First-principles data

| Formula | Symmetry | System | Theory | Result | measured |
|---|---|---|---|---|---|
| (101̄0) B4 MgO surface | - | 5.7 Å film | HSE06@PBE | theoretical band gap E_g 4.49 eV | bulk MgO (Fm-3m): band gap = 7.8 eV |
| MgZnSn2O6 | R3 | neutral Zn vacancy, 40-atom cell | DFT-PBE | total magnetic moment per cell 2 Bohr magnetons; highest spin moment of any atom 0.241 Bohr magnetons | - |